First-principles data

ordered Mg$_{0.5}$Cd$_{0.5}$S (P3m1); DFT (PBE); static ε$_r$ 8.2
Fe$_2$LiO$_4$Sc (P4/mmm); r2SCAN meta-GGA; magnetization M 0.84 μB/atom
ScAlN2 (R-3m); PET-OMat-S+D3(BJ) (machine-learned potential); E$_{form}$ -1.70 eV/atom
3C-CSi (F$\bar{4}$3m), +0.5% (001) biaxial strain; HSE06@PBE; computed lowest direct band-gap energy E$_{dir}$ 5.746 eV; vs measured: unstrained CSi (cubic, F-43m): smallest direct gap = 6.0 eV (300 K)
NbS$_4$W, sheet, lattice parameters set to NbWSe$_4$ values; DFT (PBEsol); nearest-neighbor distance averaged over all atoms 2.432 Å; distance between the outermost atomic planes 3.046 Å; average of the 3 shortest interatomic distances from the S site 2.454 Å
HfSn2S6 (C2/m); DFT-LDA; computed lowest direct band-gap energy E$_{dir}$ 0.675 eV
PbS$_3$V (Pm$\bar{3}$m); SCAN; average volume per atom 20.0 Å3/atom
ErHf (P$\bar{6}$m2); revPBE; computed band gap 0.00 eV
SnGeS3Se (Ima2), -1.5% biaxial strain in the (001) plane; r2SCAN meta-GGA; length of lattice vector a 7.428 Å; lattice constant b 10.05 Å; lattice parameter c 7.103 Å; ρ 4.588 g cm⁻³; nearest-neighbor distance averaged over all atoms 2.466 Å; minimum distance from Se to its nearest neighbors 2.541 Å
BiSbSe$_4$Sn, sheet; PBE+D3(BJ) (remark: doubtful); ionization energy 5.45 eV
VSn2S5Se (P3m1), -1.6% uniaxial strain along [1-100]; HSEsol; magnetization M 0.12 μB/atom
Ga$_2$GeMgN$_4$ (Pmm2), -2% (001) biaxial strain; mBJ; computed lowest direct band-gap energy E$_{dir}$ 2.276 eV
Ca$_3$O$_4$Zn (Pm$\bar{3}$m); MACE-MPA-0+D3(BJ) (machine-learned potential); G$_H$ 77.21 GPa; aggregate Young's modulus Y (VRH) 191.7 GPa; stiffness matrix element C11 233.9 GPa; stiffness matrix element C12 68.53 GPa; stiffness matrix element C44 73.77 GPa; VRH Poisson's ratio 0.242
CdZn3Te4 (P3m1); DFT (PBE); E$_{form}$ -0.44 eV/atom
ordered Ge$_{0.625}$Si$_{0.375}$ (R3m); GFN1-xTB (tight binding); conduction-band effective mass 0.29 m_0
tetragonal O$_3$SnSr; PBEsol+D3(BJ); average volume per atom 13.0 Å3/atom; vs measured: O3SnSr (Pnma): volume = 13.13 Å³/atom (diffraction)
alpha-F$_2$Pb; DFT (PBEsol); average volume per atom 15.7 Å3/atom; vs measured: volume = 15.91 Å³/atom (diffraction)
Sc$_5$Sn$_3$ (P6$_3$/mcm); DFT (PBE); ρ 5.111 g cm⁻³; nearest-neighbor distance averaged over all atoms 2.935 Å; length of lattice vector a 8.455 Å; lattice parameter c 6.098 Å; average of the 11 shortest interatomic distances from the Sn site 3.155 Å; vs measured: a = 8.35, c = 6.055 Å (diffraction)
ordered CoGe$_{0.5}$Si$_{0.5}$ (Pmn2$_1$); PW91; magnetization M 0.19 μB/atom
Al$_8$C$_3$Sn$_3$ (C2/m), at 7.5 gigapascals; DFT (PBEsol); maximum distance from Sn to its first-shell neighbors 3.184 Å; volumetric change -7.892 %
MoS$_4$Se$_2$W$_2$ (P3m1), -1% uniaxial strain parallel to [0001]; GFN1-xTB (tight binding); conduction-band effective mass 0.83 m_0
C (Fd$\bar{3}$m); r2SCAN meta-GGA; average volume per atom 5.6 Å3/atom; vs measured: volume = 5.67 Å³/atom (313 K, diffraction)
GaInO$_4$Zn (R3m), -3.6% uniaxial strain parallel to [0001]; DFT (PBEsol); avg. transverse strain ε$_T$ 1.275 %
Ge$_2$O$_8$SiZr (Immm); DFT-LDA; average volume per atom 9.6 Å3/atom
ordered Ge$_{0.5}$Si$_{0.5}$O$_2$ (P2$_1$/c); HSE06@PBE; computed band gap 4.96 eV
Zn2SSe (R3m); Stillinger-Weber (force field); average volume per atom 21.3 Å3/atom
beta-InSe; PBE+D3(BJ); length of lattice vector a 4.027 Å; lattice parameter c 16.74 Å; ρ 5.476 g cm⁻³; nearest-neighbor distance averaged over all atoms 2.658 Å; minimum distance from Se to its nearest neighbors 2.658 Å; maximum distance from Se to its first-shell neighbors 2.658 Å; vs measured: a = 4, c = 16.62 Å (powder, X-ray diffraction), density = 5.55 g/cm³ (hexagonal)
hawleyite (CdS), -3% (001) biaxial strain; DFT (PBEsol); average volume per atom 24.1 Å3/atom; vs measured: unstrained CdS (F-43m): volume = 24.81 Å³/atom (diffraction)
In$_2$NSb (P3m1); DFT-LDA (remark: doubtful); mean Fermi velocity ⟨v$_F$⟩ 3.566 10⁵ m/s
anti-Ruddlesden-Popper Sr4P2O (I4/mmm), +3% biaxial strain in the (001) plane; revPBE+D3(BJ); computed lowest direct band-gap energy E$_{dir}$ 1.393 eV
Cu$_2$In$_2$SbSn (P$\bar{4}$m2); MACE-MPA-0 (machine-learned potential); stiffness matrix element C44 10.17 GPa
Bi$_2$SbScSe$_2$Te$_4$, sheet, +3% in-plane biaxial strain; HSE06 hybrid DFT; computed lowest direct band-gap energy E$_{dir}$ 1.544 eV